Relaxed structures from a DFT study of Ir on Ca's site in CaF2 (Fm-3m)

They can include metastable forms and reference structures, such as a clean host or a free molecule. Learned potentials proposed many of the starting structures, and made any amorphous part.

A periodic cell (Ca19F40Ir, charge +1), relaxed in r2SCAN with forces of up to 0.10 eV/Å left:
60
Lattice="-2.7192 5.4383 8.1575 8.1575 5.4383 2.7192 -8.1575 5.4383 -2.7192" pbc="T T T"
F -6.905 6.456 -1.472
F -4.148 6.814 -1.364
Ca -2.743 2.767 -0.071
Ca -5.406 5.359 0.027
Ca -2.735 8.14 -0.003
F -1.038 9.607 1.228
F 1.381 3.933 1.344
F -6.801 6.794 1.275
F -4.068 6.792 1.318
F -3.985 9.511 1.345
F -1.348 4.035 1.385
F -4.057 4.07 1.39
F 1.331 6.638 1.353
F -1.368 6.836 1.383
F 4.005 6.766 1.378
F 1.623 9.215 1.622
Ca 0.008 2.714 2.713
Ca -2.707 5.44 2.727
Ca 2.748 5.411 2.714
Ca -5.446 8.149 2.684
Ca -2.738 10.888 2.702
Ca 0.074 8.095 2.761
F 6.911 6.691 3.752
F -4.059 6.805 3.957
F -1.386 9.518 3.973
F -4.134 9.56 4.027
F -1.385 12.253 3.973
F 1.369 4.068 4.051
F 1.415 6.756 4.105
F 4.153 6.811 4.08
F -6.871 9.504 4.05
F -4.088 12.246 4.08
F -1.336 4.062 4.16
F -1.334 6.798 4.159
F 1.339 9.511 4.174
F -9.627 9.622 4.379
Ca 0.019 5.426 5.429
Ca -2.793 8.219 5.37
Ca 2.728 8.168 5.444
Ca -5.466 10.903 5.42
Ca -0.013 10.876 5.404
Ca -2.728 13.6 5.42
F -4.34 7.098 6.51
F -1.35 9.477 6.749
F 1.339 12.245 6.739
F -1.371 12.278 6.749
F 1.267 6.805 6.786
F -6.723 9.548 6.753
F 1.35 9.524 6.813
F -4.049 9.674 6.779
F -4.098 12.38 6.788
F -1.679 6.703 6.904
F 4.082 9.52 6.854
Ir -2.72 5.435 8.146
Ca 0.018 8.176 8.136
Ca -2.72 10.876 8.145
Ca 2.689 10.956 8.102
Ca 0.026 13.547 8.203
F 1.43 9.503 9.495
F 4.189 9.857 9.598

A periodic cell (Ca19F40Ir, charge +3), relaxed in r2SCAN with forces of up to 0.18 eV/Å left:
60
Lattice="-2.7192 5.4383 8.1575 8.1575 5.4383 2.7192 -8.1575 5.4383 -2.7192" pbc="T T T"
F -6.995 6.609 -1.552
F -4.201 4.067 -1.328
F -4.2 6.811 -1.329
Ir -0.001 0.004 0.002
Ca -2.774 2.802 0.024
Ca 0.001 5.438 0
Ca -2.775 8.077 0.023
Ca -5.396 5.44 0.087
F -1.167 9.708 1.163
F 1.161 9.708 1.167
F -6.801 6.817 1.265
F -1.351 4.038 1.407
F 1.407 4.037 1.351
F -4.066 4.099 1.424
F -4.065 6.78 1.425
F -1.35 6.841 1.406
F 1.407 6.842 1.352
F -3.983 9.499 1.357
Ca 2.801 5.439 2.706
Ca -5.437 8.158 2.72
Ca 0.023 2.803 2.777
Ca -2.705 5.439 2.8
Ca 0.023 8.076 2.777
Ca -2.805 10.878 2.763
F 6.989 6.609 3.883
F -1.389 9.505 3.957
F 1.357 9.5 3.985
F -1.389 12.25 3.957
F 1.426 4.099 4.067
F 1.426 6.78 4.066
F 4.174 6.817 4.076
F -6.892 9.499 4.083
F -4.142 9.536 4.093
F -4.144 12.218 4.093
F -1.329 4.067 4.203
F -4.074 6.816 4.174
F -1.328 6.81 4.202
F -9.707 9.709 4.278
Ca 0.088 5.439 5.397
Ca -2.74 8.239 5.383
Ca 2.72 8.159 5.439
Ca -0.012 10.878 5.358
Ca -2.741 13.514 5.382
Ca -5.518 10.876 5.453
F 1.348 9.537 6.733
F 1.348 12.218 6.734
F 1.267 6.817 6.803
F -4.124 9.474 6.807
F -1.367 9.476 6.752
F -4.124 12.279 6.807
F -1.367 12.28 6.753
F 4.084 9.499 6.893
F -3.88 6.608 6.99
F -1.549 6.607 6.996
Ca 0.058 8.241 8.136
Ca 2.679 10.877 8.072
Ca 0.059 13.514 8.136
F 1.484 9.505 9.487
F 1.483 12.249 9.488
F 4.28 9.708 9.71

A periodic cell (Ca19F40Ir, charge -1), relaxed in r2SCAN with forces of up to 0.26 eV/Å left:
60
Lattice="-2.7192 5.4383 8.1575 8.1575 5.4383 2.7192 -8.1575 5.4383 -2.7192" pbc="T T T"
F -6.69 6.92 -1.222
Ca -2.766 2.737 -0.009
Ca -5.485 5.439 -0.028
Ca -0.006 5.439 -0.001
Ca -2.767 8.14 -0.009
F -1.378 4.082 1.333
F -1.378 6.797 1.332
F -4.096 4.084 1.359
F 1.348 4.123 1.361
F -6.802 6.797 1.43
F -4.096 6.793 1.359
F 1.348 6.755 1.361
F -1.348 9.422 1.44
F -4.104 9.486 1.394
F 1.469 9.396 1.497
Ca 0.064 2.742 2.728
Ca -2.725 5.439 2.702
Ca 2.756 5.439 2.717
Ir 6.845 5.439 2.713
Ca 0.064 8.136 2.729
Ca -5.447 8.151 2.745
Ca -2.743 10.877 2.714
F -9.398 9.402 3.932
F -1.359 4.087 4.007
F -1.358 6.791 4.007
F 1.376 4.09 4.093
F -4.085 6.791 4.078
F 1.376 6.788 4.092
F 4.053 6.83 4.114
F -6.74 9.524 4.092
F -4.044 9.517 4.08
F -1.34 9.527 4.068
F 1.355 9.519 4.15
F -4.045 12.237 4.08
F -1.339 12.226 4.068
F 6.809 6.895 4.158
Ca -2.652 8.162 5.418
Ca -5.413 10.877 5.443
Ca -2.651 13.592 5.417
Ca -0.019 5.439 5.466
Ca 2.711 8.164 5.464
Ca -0.003 10.877 5.458
F -4.076 6.892 6.705
F -1.241 6.913 6.651
F 1.418 6.791 6.812
F -6.755 9.539 6.794
F -4.063 9.513 6.787
F 1.348 9.513 6.822
F 4.073 9.524 6.797
F -1.365 9.55 6.803
F -6.756 12.215 6.793
F -4.063 12.241 6.787
F -1.365 12.204 6.803
F 1.348 12.24 6.823
Ca -0.053 8.101 8.156
Ca 2.664 10.877 8.163
Ca -0.052 13.653 8.155
F 4.082 9.424 9.424
F 1.315 9.479 9.495
F 1.315 12.276 9.495

A periodic cell (Ca19F40Ir, charge -3), relaxed in r2SCAN:
60
Lattice="-2.7192 5.4383 8.1575 8.1575 5.4383 2.7192 -8.1575 5.4383 -2.7192" pbc="T T T"
F -5.661 7.917 -0.208
Ca -2.754 2.729 -0.081
Ca -2.875 8.141 -0.102
Ca -5.539 5.586 0.016
Ir 0.225 11.117 1.214
F -4.123 4.078 1.301
F -1.427 4.073 1.271
F 1.201 4.188 1.314
F -1.358 6.709 1.27
F 1.319 6.864 1.318
F 1.533 9.511 1.302
F -4.172 9.622 1.338
F -4.008 6.763 1.384
F 3.985 6.778 1.382
F -1.745 9.153 1.525
F -6.825 6.743 1.642
Ca -2.692 5.401 2.65
Ca -5.396 8.17 2.636
Ca 2.641 5.388 2.675
Ca -0.028 8.263 2.651
Ca -2.595 10.876 2.676
Ca 0.141 2.614 2.761
F -9.363 9.366 3.901
F -1.382 4.073 3.994
F -4.071 6.761 4.001
F -1.369 6.792 3.962
F 1.341 6.808 4.02
F 6.758 6.957 4.029
F -6.719 9.479 4.039
F -4.02 9.489 4.017
F -4.047 12.225 4.027
F 1.294 4.135 4.138
F 4.089 6.808 4.054
F 1.369 9.471 4.104
F -1.384 12.251 4.142
F -1.368 9.488 4.177
Ca -5.39 10.835 5.347
Ca -0.042 5.448 5.422
Ca -2.728 8.093 5.436
Ca 2.711 8.13 5.403
Ca -2.728 13.628 5.445
Ca -0.021 10.803 5.478
F -4.26 6.924 6.621
F -1.22 6.925 6.597
F -6.726 12.101 6.644
F 1.413 6.739 6.735
F -6.744 9.486 6.718
F -4.057 9.541 6.728
F 4.078 9.505 6.721
F -4.08 12.2 6.729
F 1.35 9.448 6.784
F -1.383 9.504 6.85
F -1.366 12.184 6.799
F 1.372 12.204 6.875
Ca -2.767 10.887 8.111
Ca 0.024 13.592 8.095
Ca 2.726 10.849 8.152
Ca -0.169 8.022 8.297
F 3.916 9.369 9.388
F 1.288 9.573 9.414

A periodic cell (Ca19F40Ir, charge -2, atomic moments summing to 1 μB), relaxed in r2SCAN with forces of up to 0.24 eV/Å left:
60
Lattice="-2.7192 5.4383 8.1575 8.1575 5.4383 2.7192 -8.1575 5.4383 -2.7192" pbc="T T T"
F -6.703 6.911 -1.213
Ca -2.733 2.687 0.008
Ca -5.46 5.442 -0.031
Ca 0.011 5.442 0.004
Ca -2.732 8.208 -0.04
F -4.098 4.077 1.303
F 3.929 4.056 1.35
F -1.373 4.208 1.295
F -4.084 6.807 1.334
F -1.357 6.861 1.323
F 1.317 4.109 1.379
F -6.776 6.796 1.437
F 1.349 6.757 1.384
F -4.118 9.484 1.399
F -1.346 9.441 1.491
F 1.494 9.393 1.507
Ca 2.739 5.443 2.723
Ir 6.859 5.443 2.71
Ca -2.713 5.458 2.659
Ca -5.427 8.15 2.746
Ca 0.055 8.157 2.73
Ca -2.724 10.909 2.677
Ca 0.054 2.739 2.756
F -9.406 9.398 3.936
F -1.349 4.097 4.01
F -1.362 6.788 4.002
F 1.376 4.095 4.114
F -4.07 6.812 4.05
F 1.327 6.799 4.108
F 3.946 6.811 4.101
F -6.738 9.52 4.089
F -4.037 9.53 4.074
F -1.325 9.519 4.099
F -4.043 12.246 4.068
F 1.366 9.53 4.155
F -1.295 12.187 4.192
F 6.508 7.225 4.495
Ca -2.657 8.16 5.413
Ca -5.391 10.873 5.448
Ca -2.654 13.576 5.402
Ca -0.027 5.437 5.468
Ca 2.721 8.172 5.464
Ca 0.021 10.866 5.489
F -1.229 6.921 6.645
F -4.072 6.886 6.651
F 4.098 9.572 6.657
F 1.42 6.776 6.813
F -6.737 9.54 6.777
F -4.044 9.47 6.777
F -1.351 9.547 6.82
F 1.354 9.492 6.837
F -4.02 12.119 6.795
F -6.746 12.225 6.786
F -1.33 12.209 6.849
F 1.371 12.238 6.826
Ca -0.054 8.094 8.169
Ca 2.691 10.85 8.198
Ca -0.037 13.652 8.161
F 3.785 9.099 9.076
F 1.298 12.28 9.487

A periodic cell (Ca19F40Ir, atomic moments summing to 0.9 μB), relaxed in r2SCAN with forces of up to 0.21 eV/Å left:
60
Lattice="-2.7192 5.4383 8.1575 8.1575 5.4383 2.7192 -8.1575 5.4383 -2.7192" pbc="T T T"
F -6.857 6.645 -1.588
F -4.14 6.791 -1.346
Ir 0.001 0.001 0.001
Ca -2.712 2.701 -0.03
Ca -5.442 5.393 -0.005
Ca 0.001 5.439 0.001
Ca -2.763 8.125 0.039
F -1.386 6.651 1.314
F 1.347 6.736 1.349
F -6.793 6.795 1.279
F -4.181 9.519 1.346
F -1.361 3.945 1.381
F 1.383 3.992 1.375
F -4.069 4.064 1.363
F -4.107 6.772 1.368
F 4.048 6.801 1.36
F 1.41 9.391 1.472
F -1.631 9.202 1.645
Ca 0.008 2.696 2.713
Ca -2.732 5.413 2.723
Ca 2.715 5.426 2.708
Ca -0.006 8.12 2.749
Ca -5.465 8.158 2.713
Ca -2.74 10.828 2.736
F 6.852 6.547 3.936
F -4.087 6.798 4.039
F -1.381 6.764 3.993
F -1.364 12.255 4.025
F -1.353 4.062 4.134
F 1.315 4.073 4.063
F 1.403 6.797 4.086
F 4.132 6.796 4.084
F -6.849 9.52 4.075
F -4.12 9.52 4.073
F 1.37 9.518 4.12
F -4.032 12.244 4.096
F -1.337 9.553 4.166
F -9.569 9.77 4.223
Ca 0.023 5.488 5.423
Ca -2.712 8.196 5.41
Ca 2.748 8.159 5.446
Ca 0.014 10.904 5.436
Ca -2.725 13.621 5.446
Ca -5.433 10.89 5.451
F -1.086 7.115 6.514
F -4.127 6.925 6.688
F 1.464 6.797 6.813
F -6.765 9.515 6.798
F 1.39 9.545 6.791
F -4.064 9.581 6.81
F -1.331 9.665 6.845
F -4.1 12.324 6.785
F 1.352 12.252 6.796
F -1.356 12.371 6.778
F 4.076 9.522 6.88
Ca 0.046 8.191 8.12
Ca 2.725 10.924 8.164
Ca -0.005 13.615 8.189
F 1.422 9.525 9.505
F 4.14 9.672 9.748

A periodic cell (Ca19F40Ir, atomic moments summing to 2.9 μB), relaxed in r2SCAN:
60
Lattice="-2.7192 5.4383 8.1575 8.1575 5.4383 2.7192 -8.1575 5.4383 -2.7192" pbc="T T T"
F -4.079 4.079 -1.358
F -6.798 6.797 -1.361
F -4.08 6.801 -1.358
Ir 0.001 0.001 0.001
Ca -2.717 2.718 0.001
Ca -5.438 5.439 -0.003
Ca 0.001 5.439 0.001
Ca -2.716 8.16 0.002
F -4.078 4.08 1.363
F -1.361 4.078 1.362
F 1.364 4.079 1.361
F -6.794 6.8 1.358
F -4.077 6.799 1.362
F -1.359 6.798 1.361
F 1.362 6.799 1.361
F 4.081 6.799 1.36
F -4.075 9.517 1.361
F -1.361 9.514 1.365
F 1.361 9.517 1.36
Ca 0.002 2.717 2.715
Ca -2.72 5.44 2.723
Ca 2.723 5.438 2.721
Ca -5.436 8.159 2.719
Ca 0.002 8.16 2.719
Ca -2.717 10.878 2.72
F -1.358 4.078 4.081
F 1.361 4.078 4.078
F -4.08 6.799 4.083
F -1.358 6.8 4.079
F 1.361 6.798 4.079
F 4.083 6.8 4.082
F 6.799 6.795 4.077
F -9.516 9.521 4.082
F -6.8 9.516 4.077
F -4.078 9.518 4.08
F -1.36 9.516 4.08
F 1.363 9.517 4.076
F -4.078 12.238 4.081
F -1.359 12.239 4.078
Ca 0 5.439 5.439
Ca -2.719 8.156 5.44
Ca 2.719 8.157 5.439
Ca -5.44 10.879 5.437
Ca 0.003 10.877 5.436
Ca -2.719 13.6 5.444
F -4.078 6.8 6.798
F -1.356 6.803 6.794
F 1.358 6.799 6.798
F -4.079 9.517 6.797
F -1.358 9.519 6.798
F 1.359 9.517 6.797
F 4.077 9.516 6.801
F -4.081 12.238 6.798
F -1.357 12.239 6.796
F 1.361 12.237 6.796
Ca -0.001 8.157 8.158
Ca 2.721 10.877 8.161
Ca -0.001 13.599 8.158
F 1.363 9.516 9.517
F 4.08 9.519 9.52

A periodic cell (Ca19F40Ir, charge +2, atomic moments summing to 1 μB), relaxed in r2SCAN with forces of up to 0.15 eV/Å left:
60
Lattice="-2.7192 5.4383 8.1575 8.1575 5.4383 2.7192 -8.1575 5.4383 -2.7192" pbc="T T T"
F -6.964 6.653 -1.638
F -4.19 4.064 -1.324
F -4.184 6.807 -1.326
Ca -2.752 2.756 0.016
Ca 0.001 5.438 0.001
Ca -5.412 5.443 0.058
Ca -2.763 8.101 0.058
F 1.076 9.668 1.2
F -6.793 6.82 1.267
F 1.403 6.842 1.346
F -1.359 3.971 1.4
F 1.402 4.035 1.363
F -4.064 4.088 1.397
F -1.361 6.709 1.367
F -4.084 6.772 1.435
F -1.422 9.423 1.41
F -4.112 9.497 1.352
Ca 2.765 5.435 2.705
Ca -0.035 8.111 2.729
Ca -5.453 8.17 2.734
Ca -2.763 10.808 2.736
Ca 0.019 2.781 2.77
Ca -2.714 5.421 2.787
F 6.942 6.492 3.926
F 1.364 9.505 3.983
F -1.38 12.246 3.973
F 1.369 4.109 4.082
F -1.357 6.799 4.074
F 1.405 6.803 4.058
F 4.164 6.798 4.072
F -6.881 9.519 4.087
F -4.122 9.514 4.101
F -1.36 9.518 4.084
F -4.086 12.208 4.077
F -1.337 4.07 4.186
F -4.081 6.812 4.176
F -9.659 9.824 4.234
Ca 0.045 5.51 5.423
Ca 2.736 8.147 5.425
Ca -2.682 8.205 5.43
Ca -0.004 10.895 5.372
Ca -2.736 13.536 5.389
Ca -5.482 10.881 5.454
F -1.294 6.894 6.748
F 1.367 9.544 6.724
F 1.395 6.82 6.807
F -4.121 9.474 6.813
F -1.357 9.608 6.791
F 1.347 12.229 6.761
F -4.119 12.281 6.796
F -1.359 12.345 6.759
F 4.076 9.497 6.892
F -3.793 6.649 6.959
Ca 0.045 8.216 8.1
Ca 2.696 10.874 8.101
Ca 0.035 13.56 8.143
Ir -2.718 5.44 8.157
F 1.467 9.509 9.484
F 1.472 12.252 9.482
F 4.246 9.663 9.798

A periodic cell (Ca19F40Ir, charge +4, atomic moments summing to 0.9 μB), relaxed in r2SCAN with forces of up to 0.24 eV/Å left:
60
Lattice="-2.7192 5.4383 8.1575 8.1575 5.4383 2.7192 -8.1575 5.4383 -2.7192" pbc="T T T"
F -7 6.602 -1.55
F -4.205 4.073 -1.327
F -4.205 6.816 -1.327
Ca -2.78 2.817 0.025
Ca 0.005 5.443 0.004
Ca -2.78 8.072 0.025
Ca -5.388 5.444 0.093
F -1.16 9.726 1.157
F 1.157 9.727 1.17
F -6.794 6.824 1.264
F -1.349 4.04 1.408
F 1.408 4.039 1.358
F -4.061 4.105 1.434
F -4.06 6.783 1.434
F -1.349 6.849 1.408
F 1.408 6.85 1.359
F -3.976 9.502 1.363
Ca 2.815 5.445 2.71
Ca -5.434 8.163 2.723
Ca 0.025 2.818 2.789
Ca -2.7 5.444 2.814
Ca 0.026 8.071 2.79
Ca -2.804 10.883 2.768
F 6.996 6.601 3.876
F -1.383 9.511 3.952
F 1.364 9.503 3.984
F -1.383 12.254 3.953
F 1.434 4.106 4.071
F 1.434 6.783 4.071
F 4.182 6.825 4.082
F -6.892 9.502 4.084
F -4.144 9.544 4.096
F -4.145 12.222 4.096
F -1.327 4.072 4.213
F -4.073 6.825 4.18
F -1.326 6.815 4.213
F -9.705 9.725 4.291
Ca 0.093 5.444 5.399
Ca 2.724 8.163 5.442
Ca -2.735 8.255 5.377
Ca -0.008 10.883 5.351
Ca -2.735 13.51 5.377
Ca -5.525 10.883 5.456
F 1.352 9.544 6.731
F 1.352 12.222 6.731
F 1.266 6.825 6.803
F -4.119 9.478 6.806
F -1.359 9.478 6.758
F -4.118 12.287 6.808
F -1.36 12.286 6.757
F 4.085 9.503 6.9
F -3.869 6.602 6.994
F -1.548 6.602 7.007
Ca 0.071 8.256 8.141
Ca 2.68 10.883 8.073
Ca 0.071 13.51 8.14
Ir -2.716 5.447 8.157
F 1.495 9.511 9.493
F 1.494 12.254 9.492
F 4.29 9.724 9.715

A periodic cell (Ca19F40Ir, charge -5), relaxed in r2SCAN with forces of up to 0.38 eV/Å left:
60
Lattice="-2.7192 5.4383 8.1575 8.1575 5.4383 2.7192 -8.1575 5.4383 -2.7192" pbc="T T T"
F -4.094 6.692 -1.352
F -6.699 6.938 -1.185
Ca -2.606 2.649 -0.007
Ca -5.436 5.443 0.005
Ca -2.77 8.272 -0.047
Ir -0.944 10.154 -0.006
F -1.423 6.665 1.077
F -3.99 4.091 1.321
F -4.179 6.757 1.317
F -4.372 9.632 1.325
F -1.308 4.129 1.356
F 1.307 4.093 1.369
F 3.811 4.14 1.41
F 3.998 6.821 1.365
F -6.754 6.894 1.45
F 1.218 6.78 1.466
F 1.67 9.344 1.563
Ca -0.266 8.372 2.272
Ca -2.706 10.748 2.441
F -2.582 8.393 2.481
Ca -2.666 5.591 2.635
Ca 2.618 5.556 2.739
Ca -0.009 2.759 2.817
Ca -5.276 8.187 2.774
F -9.179 9.371 3.878
F -3.935 12.234 3.89
F -1.389 4.251 4.026
F -3.993 6.789 4.048
F -1.182 6.863 3.963
F 4.019 6.88 4.007
F -1.174 9.788 4.015
F 1.276 4.15 4.104
F -6.624 9.613 4.079
F 1.433 6.89 4.19
F -4.038 9.627 4.161
F 1.485 9.648 4.223
F -1.246 12.487 4.418
F 6.604 7.087 4.463
Ca -2.622 8.206 5.283
Ca 0.019 5.527 5.431
Ca -5.301 11.046 5.437
Ca 2.789 8.239 5.539
Ca 0.089 10.986 5.51
Ca -2.815 13.794 5.609
F -4.178 7.082 6.51
F -1.24 6.956 6.643
F -3.701 12.018 6.622
F -1.305 9.53 6.741
F 4.179 9.685 6.71
F 1.394 6.815 6.803
F -6.606 9.532 6.771
F -3.98 9.53 6.83
F 1.327 9.6 6.846
F 1.529 12.316 6.854
F -1.104 12.143 7.057
Ca -2.639 10.84 8.14
Ca 0.021 8.121 8.182
Ca 0.114 13.684 8.156
F 2.972 8.326 8.397
Ca 2.816 10.717 8.44

A periodic cell (Ca19F40Ir, charge -4, atomic moments summing to 0.9 μB), relaxed in r2SCAN with forces of up to 0.40 eV/Å left:
60
Lattice="-2.7192 5.4383 8.1575 8.1575 5.4383 2.7192 -8.1575 5.4383 -2.7192" pbc="T T T"
F -6.622 6.96 -1.242
Ca -2.663 2.69 -0.052
Ca -5.435 5.471 -0.051
Ca -2.727 8.351 0.11
Ir -0.79 10.35 0.551
F -1.345 6.728 1.143
F -4.016 4.117 1.244
F -1.332 4.149 1.314
F -4.173 6.781 1.276
F 1.296 6.761 1.309
F -4.326 9.661 1.326
F 1.315 4.11 1.366
F 3.895 4.187 1.376
F -6.78 6.901 1.436
F 1.793 9.186 1.7
Ca -0.172 8.316 2.541
Ca -2.682 5.576 2.607
F -2.623 8.332 2.58
Ca -2.665 10.747 2.642
Ca 0.011 2.712 2.71
Ca 2.626 5.552 2.704
Ca -5.301 8.2 2.728
F -9.383 9.436 3.912
F -1.366 4.099 3.989
F -1.282 6.723 4.028
F 3.997 6.87 4.01
F -6.73 9.573 4.039
F -4.029 12.278 3.961
F 1.285 4.146 4.071
F -4.101 6.738 4.055
F 1.327 6.915 4.078
F -4.107 9.592 4.174
F -1.23 9.593 4.238
F 1.445 9.662 4.192
F -1.311 12.24 4.156
F 6.589 7.076 4.309
Ca -2.658 8.145 5.321
Ca -0.006 5.485 5.438
Ca 2.77 8.226 5.395
Ca -5.348 10.969 5.429
Ca -2.696 13.616 5.389
Ca 0.076 10.935 5.477
F -4.142 6.965 6.592
F 4.164 9.604 6.596
F -3.842 12.064 6.649
F -1.209 6.963 6.663
F -6.628 9.584 6.707
F 1.439 6.833 6.779
F -3.976 9.494 6.79
F 1.414 9.548 6.835
F -1.268 9.574 6.832
F -6.693 12.277 6.772
F -1.248 12.251 6.816
F 1.436 12.29 6.833
Ca -2.672 10.856 8.107
Ca 0.012 13.668 8.128
Ca 0.024 8.163 8.165
Ca 2.762 10.866 8.254
F 3.515 8.896 8.887
F 1.301 12.296 9.486

A periodic cell (Ca19F40Ir, charge +1), relaxed in r2SCAN with forces of up to 0.27 eV/Å left:
60
Lattice="-2.7192 5.4383 8.1575 8.1575 5.4383 2.7192 -8.1575 5.4383 -2.7192" pbc="T T T"
F -6.937 6.699 -1.686
F -4.189 4.062 -1.335
F -4.186 6.793 -1.332
Ca -2.739 2.717 0.011
Ca -5.454 5.432 0.018
Ca -0.014 5.439 -0.002
Ca -2.789 8.1 0.066
F 1.032 9.629 1.24
F -1.386 6.638 1.337
F -6.808 6.806 1.264
F 1.385 6.841 1.345
F -4.202 9.506 1.347
F -1.37 3.936 1.385
F 1.38 4.04 1.366
F -4.076 4.071 1.367
F -4.127 6.758 1.42
F -1.651 9.214 1.621
Ca -0.001 2.739 2.74
Ca 2.729 5.433 2.704
Ir 8.138 5.434 2.716
Ca -0.067 8.115 2.731
Ca -5.479 8.169 2.731
Ca -2.771 10.8 2.747
Ca -2.744 5.404 2.757
F 6.887 6.458 3.968
F -1.399 6.777 4.002
F 1.362 9.504 4.002
F -1.381 12.253 4.008
F -1.363 4.063 4.149
F 1.318 4.089 4.07
F 1.387 6.805 4.059
F 4.138 6.793 4.073
F -6.884 9.522 4.085
F -4.133 9.509 4.098
F -4.063 12.226 4.086
F -4.107 6.812 4.154
F -1.346 9.538 4.156
F -9.632 9.86 4.189
Ca 0.024 5.515 5.412
Ca 2.736 8.148 5.426
Ca -2.679 8.201 5.427
Ca -0.004 10.91 5.4
Ca -2.747 13.577 5.417
Ca -5.471 10.884 5.452
F -1.095 7.102 6.537
F 1.382 9.559 6.736
F 1.456 6.809 6.809
F -4.13 9.474 6.812
F -1.359 9.677 6.821
F 1.333 12.244 6.789
F -4.126 12.276 6.791
F -1.373 12.382 6.772
F -3.777 6.689 6.918
F 4.063 9.509 6.893
Ca 0.044 8.216 8.09
Ca 2.712 10.882 8.14
Ca -0.006 13.599 8.147
F 1.44 9.522 9.488
F 1.445 12.253 9.491
F 4.187 9.614 9.841

A periodic cell (Ca19F40Ir, charge +3), relaxed in HSE06:
60
Lattice="-2.7192 5.4383 8.1575 8.1575 5.4383 2.7192 -8.1575 5.4383 -2.7192" pbc="T T T"
F -7.011 6.594 -1.563
F -4.206 4.067 -1.323
F -4.206 6.811 -1.323
Ir 0 0.002 0.001
Ca -2.782 2.807 0.024
Ca 0.001 5.439 0.001
Ca -2.782 8.071 0.024
Ca -5.392 5.439 0.095
F -1.154 9.722 1.145
F 1.146 9.722 1.156
F -6.8 6.818 1.259
F -1.35 4.034 1.413
F 1.413 4.034 1.352
F -4.066 4.099 1.429
F -4.066 6.779 1.429
F -1.35 6.845 1.413
F 1.413 6.845 1.352
F -3.977 9.498 1.357
Ca 2.806 5.439 2.708
Ca -5.437 8.159 2.72
Ca 0.024 2.808 2.783
Ca -2.706 5.439 2.806
Ca 0.024 8.071 2.784
Ca -2.812 10.877 2.765
F 7.002 6.595 3.865
F -1.394 9.505 3.951
F 1.357 9.498 3.978
F -1.394 12.25 3.951
F 1.429 4.099 4.068
F 1.429 6.779 4.068
F 4.181 6.818 4.076
F -6.898 9.498 4.083
F -4.146 9.537 4.091
F -4.147 12.218 4.091
F -1.323 4.067 4.208
F -4.074 6.818 4.18
F -1.323 6.811 4.208
F -9.72 9.722 4.294
Ca 0.095 5.439 5.394
Ca -2.741 8.246 5.375
Ca 2.72 8.158 5.439
Ca -0.011 10.877 5.353
Ca -2.742 13.509 5.375
Ca -5.523 10.877 5.451
F -1.367 9.472 6.746
F 1.349 9.537 6.73
F 1.349 12.218 6.73
F -1.367 12.283 6.746
F 1.259 6.818 6.802
F -4.13 9.472 6.807
F -4.13 12.283 6.807
F 4.083 9.498 6.9
F -3.863 6.594 7.002
F -1.563 6.594 7.013
Ca 0.065 8.246 8.134
Ca 2.675 10.877 8.064
Ca 0.065 13.509 8.135
F 1.489 9.505 9.482
F 1.489 12.25 9.482
F 4.295 9.722 9.722

A periodic cell (Ca19F40Ir, charge +2, net moment 1 μB), relaxed in HSE06 with forces of up to 0.16 eV/Å left:
60
Lattice="-2.7192 5.4383 8.1575 8.1575 5.4383 2.7192 -8.1575 5.4383 -2.7192" pbc="T T T"
F -6.975 6.641 -1.668
F -4.208 4.064 -1.322
F -4.196 6.804 -1.322
Ca -2.765 2.769 0.02
Ca 0.001 5.439 0.001
Ca -5.4 5.443 0.074
Ca -2.771 8.092 0.071
F 1.043 9.675 1.188
F -6.792 6.822 1.252
F 1.412 6.848 1.341
F -1.357 3.947 1.407
F 1.408 4.028 1.365
F -4.063 4.086 1.407
F -1.357 6.691 1.365
F -4.085 6.772 1.444
F -1.445 9.395 1.432
F -4.12 9.496 1.352
Ca 2.765 5.434 2.711
Ca -0.043 8.103 2.735
Ca -5.453 8.175 2.736
Ca -2.772 10.795 2.743
Ca 0.021 2.795 2.785
Ca -2.715 5.423 2.79
F 6.951 6.457 3.917
F 1.365 9.508 3.967
F -1.375 12.245 3.962
F 1.365 4.11 4.084
F -1.357 6.797 4.066
F 1.41 6.805 4.057
F 4.176 6.797 4.069
F -6.893 9.519 4.09
F -4.127 9.511 4.102
F -1.36 9.52 4.093
F -4.082 12.207 4.075
F -1.342 4.071 4.197
F -4.083 6.809 4.191
F -9.668 9.858 4.244
Ca 0.053 5.521 5.417
Ca 2.736 8.142 5.423
Ca -2.674 8.213 5.425
Ca -5.483 10.883 5.448
Ca -0.002 10.894 5.369
Ca -2.738 13.523 5.374
F -1.27 6.923 6.726
F 1.368 9.544 6.715
F 1.404 6.821 6.807
F -4.13 9.469 6.818
F -1.36 9.627 6.794
F 1.346 12.231 6.751
F -4.125 12.288 6.793
F -1.361 12.369 6.753
F 4.075 9.495 6.907
F -3.763 6.642 6.971
Ca 0.053 8.223 8.088
Ca 2.683 10.874 8.086
Ca 0.049 13.548 8.138
Ir -2.718 5.442 8.155
F 1.478 9.512 9.481
F 1.49 12.253 9.481
F 4.257 9.674 9.828
